How well do first-principles methods describe Tl6SI4 (P4/mnc)?

Lattice constant a
- calculated, LAK: 9.595 Å
- calculated, MS2: 9.211 Å
- calculated, PBE: 9.56 Å
- calculated, r2SCAN+D3: 9.185 Å
- calculated, LDA: 8.828 Å
- calculated, vdW-DF2: 9.719 Å
- calculated, r2SCAN-L: 9.38 Å
- calculated, HSE06: 9.475 Å
- calculated, rVV10: 9.254 Å
- calculated, PBE0: 9.46 Å
- calculated, r2SCANh: 9.328 Å
- calculated, PBEsol: 9.054 Å
- calculated, r2SCAN: 9.333 Å
- calculated, OFR2: 9.11 Å
- experiment: 9.176 Å (293 K, diffraction)

Formation energy
- calculated, LAK: -0.771 eV/atom
- calculated, HSE06: -0.658 eV/atom
- calculated, r2SCAN+D3: -0.667 eV/atom
- calculated, PBE: -0.597 eV/atom
- calculated, revTPSS: -0.546 eV/atom
- calculated, PBEsol: -0.523 eV/atom
- calculated, r2SCAN: -0.686 eV/atom
- calculated, BEEF-vdW: -0.658 eV/atom
- calculated, PBE0: -0.671 eV/atom
- calculated, LDA: -0.492 eV/atom
- calculated, PBE+D3: -0.569 eV/atom
- calculated, vdW-DF2: -0.705 eV/atom
- calculated, optB88-vdW: -0.613 eV/atom
- calculated, optB86b-vdW: -0.576 eV/atom
- experiment: -595.1 kJ/mol, or -0.5607 eV/atom (formation enthalpy, 298 K, EMF)
- experiment: -595 kJ/mol, or -0.561 eV per atom (formation enthalpy, at 298 K, by electromotive force measurements)

Band gap
- calculated, G0W0 with spin-orbit coupling: 2.36 eV
- calculated, LDA: 1.07 eV
- calculated, r2SCAN: 1.98 eV
- calculated, r2SCAN+D3: 1.86 eV
- calculated, HSE06 with spin-orbit coupling, on the r2SCAN+rVV10 structure: 1.78 eV
- calculated, PBE0: 2.97 eV
- calculated, HSE06: 2.34 eV
- calculated, r2SCAN+rVV10's gap plus its shift to 300 K, by r2SCAN's harmonic phonons, and in part a learned potential's expansion of a structure that it relaxed and DFT didn't, on the r2SCAN+rVV10 structure: 1.71 eV
- calculated, HSE06, on the r2SCAN+rVV10 structure: 2.01 eV
- calculated, OFR2: 1.62 eV
- calculated, PBE: 1.83 eV
- calculated, PBEsol-1/2, on the r2SCAN+rVV10 structure: 2.79 eV
- calculated, evGW0, on the r2SCAN+rVV10 structure: 2.71 eV
- calculated, LC-ωPBE, on the r2SCAN+rVV10 structure: 5.97 eV
- experiment: 2.1 eV
- experiment: 2.04 eV